* YFeNi4Se8 (#216), at 3 GPa: PBE net spin moment 0.0 μB/atom
* ScNbO4 (scandium niobate) (#4): GW (G0W0@PBE) calculated minimum direct band gap 4.044 eV; vs measured: ScNbO4 (P2/c): optical gap 4.8 eV (from a fit with excitons, not a Tauc plot, at room temperature, by diffuse reflectance, on a powder)
* Sn4S7Se (Cm), -1.5% biaxial strain in the (100) plane: PBE+D3(BJ) (remark: doubtful) directional harmonic mean hole mass ⟨1/m_h*⟩⁻¹ 0.517 mₑ
* GaSbI (#164): PBE+D3(BJ) lattice constant a 4.236 Å, unit-cell parameter c 11.17 Å, crystallographic density D_x 6.092 g cm⁻³, mean nearest-neighbour distance 2.922 Å
* NbV4Si3 (I4/mcm), +3.6% biaxial strain in the (001) plane: PBEsol DOS near E_F (about ±0.4 eV) 0.786 states/eV per atom, elastic strain energy 45.15 meV atom⁻¹, average in-plane stress (tensile positive) 14.17 GPa
* K2NiF4-type strontium orthotitanate, +2% biaxial strain in the (110) plane, other dimensions held: LAK (remark: doubtful) electron effective mass m* 0.72 mₑ
* ordered SnSe0.5Te0.5 (#31): rev-vdW-DF2 volume 30 Å3/atom
* PdAuSn2 (P-3m1), -1.5% uniaxial strain along [0001]: PET-OMat-S (machine-learned potential) elastic strain energy 1.232 meV atom⁻¹, uniaxial tensile stress (negative in compression) -1.296 GPa
* YbGePBr (#160): rev-vdW-DF2 volume 25 Å3/atom
* KLiTa2O6 (R32), at 4 GPa: BLYP calculated energy gap 2.8 eV
* ordered Ta0.5Nb0.5NiAl2 (#8), at 10 GPa: PBEsol lattice constant a 8.724 Å, b 3.704 Å, unit-cell parameter c 7.436 Å, crystallographic density D_x 7.620 g cm⁻³, mean nearest-neighbour distance 2.605 Å, shortest Ta–neighbor distance in the first coordination shell 2.627 Å
* TaCr5N6 (#12): MACE-MPA-0 (machine-learned potential) G_VRH 121.7 GPa, E_VRH 314.8 GPa